Computed values

We ran DFT (PBEsol) on AlHf3Mn8 (P3m1, no. 156) and found that its unit-cell edge length a is 4.777 Å and its unit-cell parameter c is 7.925 Å.
Experimentally, PuCo2 (Fd-3m) has a = 7.075 Å (Cu2Mg type, X-ray diffraction). We ran DFT (PBEsol) on PuCo2 (Fd-3m) (remark: doubtful) and found that its unit-cell edge length a is 6.921 Å.
We ran r2SCAN meta-GGA on Ge substituting for Sb (next to 1 Al and 3 In) in InAl5P4Sb2 (P3m1) (1 in 6) and found that its unit-cell edge length a is 4.029 Å, its unit-cell parameter c is 20.20 Å, its ⟨dNN⟩ (dopant site, 4-fold coordination) is 2.530 Å and its per-atom volume change ΔV/V0 is -1.470 %.
We ran r2SCAN meta-GGA on the Bi_Cu defect in chalcopyrite BCuS2 (1 in 8) and found that its unit-cell edge length a is 5.155 Å, its unit-cell parameter c is 8.901 Å, its ⟨dNN⟩ (dopant site, 4-fold coordination) is 2.638 Å and its per-atom volume change ΔV/V0 is 5.128 %.
When the Bi_Se defect (next to 1 Pt and 2 Sn) in PtSe8Sn2V (P2/m, no. 10) (1 in 16) is calculated with r2SCAN+D3(BJ), the unit-cell edge length a is 5.744 Å, the lattice parameter b is 3.711 Å, the unit-cell parameter c is 13.32 Å, the ⟨dNN⟩ (dopant site, 3-fold coordination) is 3.020 Å and the per-atom volume change ΔV/V0 is 1.729 %.
When LuO2Sc (R-3m, no. 166) is calculated with r2SCAN meta-GGA, the unit-cell edge length a is 3.467 Å, the unit-cell parameter c is 18.28 Å, the crystal density is 6.595 g/cm³, the average nearest-neighbour interatomic distance is 2.079 Å and the separation of the closest pair of atoms is 2.023 Å.
When the Ti_Y defect (16-fold site) in Al7Y3Zn2 (C2/m, no. 12) (1 in 9) is calculated with r2SCAN meta-GGA, the unit-cell edge length a is 9.498 Å, the lattice parameter b is 5.482 Å, the unit-cell parameter c is 9.105 Å, the ⟨dNN⟩ (dopant site, 16-fold coordination) is 3.209 Å and the per-atom volume change ΔV/V0 is -1.801 %.
When CrNi5 (P-62m) is calculated with r2SCAN meta-GGA, the unit-cell edge length a is 4.306 Å and the unit-cell parameter c is 4.073 Å.
In the lab, FeI12Y7 (R-3) shows a = 15.351, c = 10.661 Å (single crystal, single-crystal X-ray diffraction). We ran r2SCAN meta-GGA on FeI12Y7 (R-3, no. 148) and found that its unit-cell edge length a is 15.58 Å and its unit-cell parameter c is 10.80 Å.
When AlAs8In7 (I-4m2, no. 119) is calculated with r2SCAN meta-GGA, the unit-cell edge length a is 8.566 Å and the unit-cell parameter c is 12.09 Å.
When the Mg_In defect in rock-salt indium mononitride (Fm-3m, no. 225) (6.25% Mg) is calculated with r2SCAN meta-GGA, the unit-cell edge length a is 4.646 Å, the ⟨dNN⟩ (dopant site, 6-fold coordination) is 2.324 Å and the per-atom volume change ΔV/V0 is -1.041 %.
We ran HSE06+D3 on MgO3Sn2 (Pmmn, no. 59) and found that its unit-cell edge length a is 3.781 Å, its lattice parameter b is 11.38 Å, its unit-cell parameter c is 4.828 Å, its crystal density is 4.950 g/cm³, its average nearest-neighbour interatomic distance is 2.045 Å and its mean layer spacing is 4.828 Å.
We ran r2SCAN meta-GGA on Rh2Sc7Se2 (Imm2, no. 44) and found that its unit-cell edge length a is 3.658 Å, its lattice parameter b is 14.12 Å, its unit-cell parameter c is 8.631 Å, its crystal density is 5.056 g/cm³, its average nearest-neighbour interatomic distance is 2.703 Å and its separation of the closest pair of atoms is 2.599 Å.
When Mo2RuTe4 (P1, no. 1) is calculated with r2SCAN meta-GGA, the unit-cell edge length a is 7.120 Å, the lattice parameter b is 7.164 Å and the unit-cell parameter c is 7.181 Å.
When the Te_Sb defect (site 2 of 4) in CdGa4Sb4Se (Cm, no. 8) (1 in 12) is calculated with r2SCAN meta-GGA, the unit-cell edge length a is 7.556 Å, the lattice parameter b is 4.373 Å, the unit-cell parameter c is 17.89 Å, the ⟨dNN⟩ (dopant site, 4-fold coordination) is 2.765 Å and the per-atom volume change ΔV/V0 is 1.480 %.
We ran r2SCAN meta-GGA on the Pb_Ga defect (next to 12 Ga) in Ga7Hf (Fm-3m, no. 225) (1 in 28) and found that its unit-cell edge length a is 8.280 Å, its ⟨dNN⟩ (dopant site, 12-fold coordination) is 3.079 Å and its per-atom volume change ΔV/V0 is 2.284 %.